tetragonal AsGaMo (I4mm) (+1.6% biaxial strain in the (110) plane) was studied in DFT (LDA), where its volume equals 15 Å^3/atom. Within DFT-PBE, tetragonal CoLa₂MnSi₂ (P4̄m2) (+2% biaxial strain in the (001) plane) is found to have a volume of 21 Å^3/atom. Within DFT-r2SCAN, rhombohedral ordered Mg₀.₂₅Zn₀.₇₅Se (R3̄m) is found to have a volume of 19 Å^3/atom. orthorhombic Au₂Cu₂In₃Sn (Pmm2) was studied in PET-OMat-S (machine-learned potential), where its volume equals 20 Å^3/atom. Within r2SCAN+D3(BJ), rhombohedral InS (R3m) is found to have a volume of 26 Å^3/atom. When InS (Pnnm) is measured, the volume is 23.29 Å³/atom (diffraction). Within DFT-PBEsol, monoclinic O₅SnW (Pm) is found to have a volume of 14 Å^3/atom. Within MACE-MPA-0 (machine-learned potential), Ag5CuSn2 (Pmm2) (-3% uniaxial strain along [100]) is found to have a volume of 19 Å^3/atom. tetragonal CrNbO₁₀S₂ (P4) (+3% uniaxial strain along [100]) was studied in SevenNet-0 (machine-learned potential) (remark: doubtful: the cells may differ in a second way, such as a distortion that only some of them made, so their differences needn't come from the stated change), where its volume equals 12 Å^3/atom.